First-principles data

RPA@r2SCAN gives BCuS2 (space group I-42d, no. 122) an E_f of -0.56 eV/atom. r2SCAN meta-GGA predicts that AlB3GaN5 (space group R3m, no. 160) (under 20 GPa) has a ΔV/V of -6.245 %. Measurements on P3Sr (C2/m) find a = 9.199 Å (quoted crystal data, on the paper's own axes). r2SCAN meta-GGA gives P3Sr (space group C2/m, no. 12) a unit cell dimension a of 11.41 angstrom, a b lattice parameter of 7.537 angstrom, a cell length c of 4.571 angstrom, a ρ of 3.314 g cm⁻³, a nearest-neighbor distance averaged over all atoms of 2.413 angstrom and a cell angle beta (conventional cell) of 113.0 degrees. HSE06 hybrid DFT gives Ag3SbSe3 (space group R3c, no. 161) (at the lattice parameters of Ag3SbS3) a calculated smallest valence-to-conduction band gap at the same k-point of 1.570 eV. sX-LDA predicts that Ba2O6SSr (space group Fm-3m, no. 225) (under 3 GPa) has a calculated smallest valence-to-conduction band gap at the same k-point of 5.556 eV. SCAN gives InGaBr6 (space group C2) a mh* (harmonic average over directions) of 1.541 m0. MACE-MPA-0 (machine-learned potential) predicts that FeHfIrZn (space group F-43m, no. 216) has a Hill-averaged shear modulus GH of 64.58 GPa, an E_Hill of 171.8 GPa, an elastic stiffness coefficient c11 of 210.4 GPa, an elastic stiffness coefficient c12 of 147.8 GPa, an elastic stiffness coefficient c44 of 104.5 GPa and a Hill-averaged Poisson ratio of 0.330. evGW@r2SCAN gives B3InN4 (space group Cm, no. 8) (under biaxial strain of +0.5% in the (001) plane) a calculated bandgap of 1.99 eV.